DFT results

Cu2In2SnSb in P-4m2 by MACE-MPA-0 (machine-learned potential) -> bulk modulus 55 GPa
AuCo4Al5 in Cm by PET-OMat-S (machine-learned potential) -> bulk modulus 142 GPa
rock-salt ZrN in Fm-3m by GGA-PBE -> bulk modulus 240 GPa; vs experimental value: bulk modulus 249 GPa (cubic rocksalt)
Bi8Se3S in P3m1 by PET-OMAD-S (machine-learned potential) -> bulk modulus 46 GPa
zinc-blende SnC in F-43m by GGA-PBE -> bulk modulus 124 GPa
Al3N2P in P3m1 by PET-OMat-S (machine-learned potential) -> bulk modulus 129 GPa
WSiC2 in P3m1 by SevenNet-0 (machine-learned potential) -> bulk modulus 230 GPa
YB6 in Pm-3m by r2SCAN+rVV10 -> bulk modulus 181 GPa; vs experimental value: bulk modulus 165.9 GPa (cubic CaB6-type, 300 K, synchrotron X-ray diffraction in diamond anvil cell)
hexagonal InN by r2SCAN+D3(BJ) -> bulk modulus 143 GPa; vs experimental value: bulk modulus 139 GPa (wurtzite, from measured elastic constants)
IrCo3Si4 in R3 by PET-OMat-S (machine-learned potential) -> bulk modulus 220 GPa
ScBi2GaO6 in R3 by SevenNet-l3i5 (machine-learned potential) -> bulk modulus 102 GPa
w-BN by GFN1-xTB (tight binding) -> bulk modulus 388 GPa; vs experimental value: bulk modulus 400 GPa (wurtzite, 300 K)
As in Pm-3m by MACE-MPA-0 (machine-learned potential) -> bulk modulus 84 GPa; vs experimental value: As (R-3m): bulk modulus 41.2 GPa (single crystal, single-crystal X-ray diffraction in helium at room temperature)
rock-salt ScN in Fm-3m by GGA-PBE -> bulk modulus 199 GPa; vs experimental value: bulk modulus 221 GPa (powder, synchrotron XRD in a diamond anvil cell to 53.9 GPa)
Hf2Ti2VSi3 in Pm by PET-OMat-S (machine-learned potential) -> bulk modulus 139 GPa
wurtzite AlN in P63mc by PET-OMAD-S+D3(BJ) (machine-learned potential) -> bulk modulus 202 GPa; vs experimental value: bulk modulus 207.9 GPa (wurtzite)